Calculated properties

Formula; Symmetry; System; Method; Remark; Result; experimental value
double perovskite AlCa2O6Ta; -; -; DFT-r2SCAN; -; "mass per unit volume 5.77 g/cm3; energy relative to competing phases -30 meV/atom; cohesive energy 6.63 eV/atom"; -
B7CrFe8Li16O32; P1; -; r²SCAN+U; -; "modulus of rigidity 47 GPa; modulus of elasticity in tension 124 GPa"; -
Ni3Ir2; I4/mmm; -; DFT-r2SCAN; -; mean E_vac for a set of vacancies 1.56 eV; -
rock-salt TiC; Fm-3m; -; r²SCAN+rVV10; -; bulk modulus 267 GPa; bulk modulus = 242 GPa (NaCl structure, from elastic constants)
HfO5Te; P2_1/c; -; r²SCAN, averaged at 300 K, over all directions; -; average hole effective mass 3.65 m_0; -
K2N2O5; P1; (-111) facet; DFT-r2SCAN; -; surface formation energy 0.2 J m-2; -
A15 IrMo3; -; (111) facet; DFT-r2SCAN; -; surface formation energy 3.0 J m-2; -
Ge3Hf5; P6_3/mcm; (10-12) facet; DFT-PBEsol; -; work function Φ 4.0 eV; -
Ag3Al8CsCu4Te16; I-4; -; DFT-r2SCAN; -; "mass per unit volume 5.07 g/cm3; energy relative to competing phases 104 meV/atom; cohesive energy 3.21 eV/atom"; -
LiHgAsO4; C2; -; DFT-r2SCAN; -; "mass per unit volume 5.60 g/cm3; cohesive energy 3.67 eV/atom"; -
alpha-quartz germania; -; -; the study of doping limits (r²SCAN, against HSE06's band edges); -; Fermi-level limit for hole doping, measured upward from the top of the valence band 1.39 eV; -
SnYZr2; Cmcm; -; DFT-r2SCAN; -; bulk modulus 79 GPa; -
columbite-type magnesium metavanadate; -; -; SCAN; -; net magnetic moment μ 0.0 μB/atom; -
GaAlAsP; R3m; -; r²SCAN+rVV10; -; net magnetic moment μ 0.0 μB/atom; -
ordered Mg0.25Cd0.25Zn0.5Te; I-4; (102) facet; r²SCAN+rVV10; -; surface formation energy 0.4 J m-2; -
ordered Sn0.5Ge0.5; F-43m; (100) facet; DFT-r2SCAN; -; surface formation energy 0.8 J m-2; -
CHf6; P-31m; (0001) facet; DFT-r2SCAN; -; work function Φ 4.4 eV; -
hcp Cu; P63/mmc; no spin; r²SCAN+rVV10; -; cell volume per atom 11 A^3/atom; Cu (Fm-3m): volume = 11.81 Å³/atom (diffraction)
AsSc3Te2; R-3m; -; r²SCAN+rVV10; -; calculated band gap 0.0 eV; -
Cu2SSe3SiZn; Cm; (010) facet; DFT-r2SCAN; on (010), C next to Cu, H to Cu and Se; "dissociation barrier of adsorbed CH4 (r2SCAN) 1.78 eV; CH4 dissociation barrier starting from the gas-phase molecule at the r2SCAN level 1.675 eV; r2SCAN TS energy for CH4 dissociation relative to the gas-phase molecule and clean surface 1.67 eV"; -
Ho3P2Se; P-3m1; -; DFT-r2SCAN; -; bulk modulus 91 GPa; -
NbO6Sr3; P2_1/c; -; DFT-r2SCAN; -; "mass per unit volume 4.92 g/cm3; energy relative to competing phases 93 meV/atom; cohesive energy 5.80 eV/atom; D(EF) 0.31 per eV per atom"; -
iridarsenite (iridium diarsenide); -; -; r²SCAN, under hydrostatic pressure; -; bulk modulus from hydrostatic compression 167 GPa; -
Tl2PbSb; Pbcm; -; r²SCAN+rVV10; -; formation energy from the elements 0.0 eV/atom; -
Mg3Rh2Y4; P2/m; -; DFT-r2SCAN; -; formation energy of the most stable exchange antisite pair 0.79 eV; -
Dy4S4Te3; C2/m; -; DFT-HSE06; without spin-orbit coupling; "HSE06 hole complexity factor 3.9; HSE06 hole effective mass along the lightest direction 0.34 m_0; mh* in the heaviest direction (HSE06) 2.58 m_0; minimum same-k energy spacing between the topmost valence band and the next near the valence band maximum in HSE06 0.27 eV; assured Nv*K* for holes (HSE06) 2.2; assured m*_DOS,h (HSE06) 1.08 m_0"; -
ordered Cd0.8Zn0.2S; R3m; -; r²SCAN+rVV10; -; "mass per unit volume 4.70 g/cm3; energy relative to competing phases 24 meV/atom; cohesive energy 3.04 eV/atom"; -
ilmenite-type magnesium metagermanate; -; -; DFT-HSE06; -; formation energy from the elements -2.2 eV/atom; MgGeO3 (phase not stated): formation enthalpy = -1208.3 kJ/mol (298 K)
orthorhombic CaO3V; Pnma; -; r²SCAN+U; -; bulk modulus 185 GPa; -
In3Se2S2; C2/m; -; r²SCAN+rVV10; -; "elongation of the Wulff shape 1.23; flatness of the Wulff construction 1.257; percentage of total facet area from the dominant form in the equilibrium morphology 16 %; weighted surface energy γ̄ (Wulff shape) 0.41 J m-2; energy of formation of a 5 nm nanocrystal -0.607 eV/atom; sphericity of the Wulff shape 0.93"; -
PbMg8Hg3Se12; P1; (10-1) surface; DFT-r2SCAN; -; surface formation energy 0.3 J m-2; -
ordered CdTe0.2Se0.8; P3m1; -; G0W0 with spin-orbit coupling; -; calculated band gap 0.8 eV; CdTe0.2Se0.8 (alloy, P63mc): band gap = 1.56 eV (film, optical absorption)